1. Al4As3Sb (space group Pmm2), on the lattice of Ga4As3Sb: hybrid DFT (HSE06) calculated direct band gap 1.563 eV
2. orthorhombic Sr2BiTaO6 (space group Amm2, no. 38), external pressure of 3 GPa: DFT (PBEsol) (remark: doubtful) lattice constant c 6.218 angstrom, first-shell Bi bond distance (max.) 2.315 angstrom
3. rock-salt ScN (space group Fm-3m), +1% biaxial strain in the (111) plane: DFT (PBEsol) (remark: without LO-TO splitting) maximum zone-center phonon frequency (no LO-TO splitting) 301 cm-1 [observed: ScN (Fm-3m): highest zone-centre phonon 340.7 cm⁻¹ (film, spectroscopic ellipsometry)]
4. orthorhombic Pb4SSeTe2 (space group Pmm2, no. 25), biaxially strained by +0.8% in the (010) plane: GFN1-xTB (tight binding) mean atomic volume 27.7 Å3/atom
5. orthorhombic CoPdB (space group Fmmm, no. 69): PET-OMat-S (machine-learned potential) mean atomic volume 10.5 Å3/atom
6. tetragonal BaTaAsO2 (space group P4/mmm, no. 123): DFT (PBEsol) calculated electronic band gap 0.00 eV
7. tetragonal Cd2SeS (space group P-4m2, no. 115), biaxially strained by +0.75% in the (001) plane: DFT (PBEsol) mean atomic volume 26.6 Å3/atom
8. trigonal NbSiC2 (space group P3m1, no. 156): PET-OMat-S (machine-learned potential) mean atomic volume 12.4 Å3/atom
9. monoclinic Pt4GeSi3 (space group Pm, no. 6): PW91+SOC mean density of states in a window of roughly ±0.2 eV centred on E_F 0.248 states/eV per atom
10. monoclinic SnGe2O6 (space group C2, no. 5): DFT (PBE) calculated electronic band gap 2.51 eV
11. tetragonal CaSnCl4 (space group P4/nmm, no. 129), external pressure of 2 GPa: GLLB-SC hole effective mass (harmonic mean over directions) 1.730 m₀
12. hexagonal ZrRuSi (space group P-62m, no. 189), external pressure of 12 GPa: DFT (LDA) calculated electronic band gap 0.00 eV [observed: ZrRuSi (Fe2P type, P-62m) at ambient pressure: band gap 0 eV (a metal, no gap)]
13. trigonal ZrMoN2 (space group P3m1, no. 156), shear strain of +2.25% between the [0001] and [1-100] directions: DFT (r2SCAN) calculated electronic band gap 0.00 eV
14. hexagonal BaVSe3 (space group P6_3/mmc, no. 194), FM: optB88-vdW mean density of states in a window of roughly ±0.2 eV centred on E_F 0.825 states/eV per atom, near-E_F spin polarization 69.18 %, maximum spin magnetic moment on a single atom 1.024 Bohr magnetons
15. senarmontite (Sb2O3), biaxially strained by +1% in the (001) plane, cell otherwise fixed: r²SCAN+D3(BJ) (remark: doubtful) hole effective mass (harmonic mean over directions) 2.086 m₀
16. orthorhombic InGaAsSb (space group Pmm2, no. 25), external pressure of 4.5 GPa: DFT (PBE) first-shell Ga bond distance (max.) 2.606 angstrom, volume change -7.588 %
17. orthorhombic Pb2SnTiO6 (space group Pmm2, no. 25): DFT (PBEsol) (remark: doubtful) hole effective mass (harmonic mean over directions) 0.655 m₀
18. half-Heusler LiMgP: DFT (LDA) mean atomic volume 17.2 Å3/atom
19. trigonal PbCaSb4O12 (space group P-31m, no. 162): vdW-DF-C09 (remark: doubtful) hole effective mass (harmonic mean over directions) 2.801 m₀
20. tetragonal InGa2AlP4 (space group P-4m2, no. 115), +1.5% [001] uniaxial strain: GFN1-xTB (tight binding) E(ε) − E(0) 1.034 meV/atom, axial stress under uniaxial loading (tensile positive) 0.983 GPa
21. orthorhombic Ga4BiAs2Sb (space group Pmm2, no. 25): DFT (r2SCAN) (remark: without LO-TO splitting) maximum zone-center phonon frequency (no LO-TO splitting) 240 cm-1
22. Ge2BiSbSe5 (space group R3m), -0.5% biaxial strain in the (0001) plane: rev-vdW-DF2 unit-cell parameter a 3.994 angstrom, lattice constant c 51.03 angstrom, theoretical density 6.155 g/cm³, average distance from each atom to its closest neighbor 2.764 angstrom, minimum first-shell distance around Sb 2.827 angstrom, first-shell Sb bond distance (max.) 2.961 angstrom
23. rhombohedral HfAlC2 (space group R-3m, no. 166): DFT (PBEsol) mean density of states in a window of roughly ±0.2 eV centred on E_F 0.532 states/eV per atom, ⟨v_F⟩ 4.618 10⁵ m/s
24. tetragonal Cu2TlGaS4 (space group I-4, no. 82): DFT (PBEsol) E_form -0.43 eV per atom